Calculated properties

Na2GeS3 in #36 was studied in MACE-MPA-0+D3(BJ) (machine-learned potential), where its volume per atom equals 24.4 A^3/atom.
Within DFT (PBE), BaCaCu2O4 in Amm2 (at 8 GPa) is found to have a volume per atom of 14.0 A^3/atom.
Ti3Fe6Sn2C in #164 was studied in LAK, where its volume per atom equals 12.8 A^3/atom.
Sn3Ge3As8 in #166 (P = 2 GPa) was studied in DFT (PBE), where its volume per atom equals 24.6 A^3/atom.
Within DFT (PBE), BaCaSb4O12 in #162 is found to have a volume per atom of 15.7 A^3/atom.
Within PET-OMAD-S (machine-learned potential), MgZn2O3 in #186 is found to have a volume per atom of 11.8 A^3/atom.
Within DFT (PBEsol), Ca2Si2AsP2Cl3 in #8 is found to have a volume per atom of 23.9 A^3/atom.
Within PBE+D3(BJ), 2H-tin disulfide in #164 (under biaxial strain of -0.8% in the (0001) plane) is found to have a volume per atom of 22.3 A^3/atom.
Zn3SSe2 in #164 was studied in r2SCAN meta-GGA, where its volume per atom equals 17.9 A^3/atom.
AgCu3Co2Bi2 in R3m was studied in MACE-MPA-0 (machine-learned potential), where its volume per atom equals 17.6 A^3/atom.
Within DFT (PBE), PtAl7 in #65 is found to have a volume per atom of 15.9 A^3/atom.
NiAs-type vanadium phosphide was studied in DFT (PBEsol), where its volume per atom equals 13.0 A^3/atom. As measured, it has a volume of 13.62 Å³/atom (diffraction).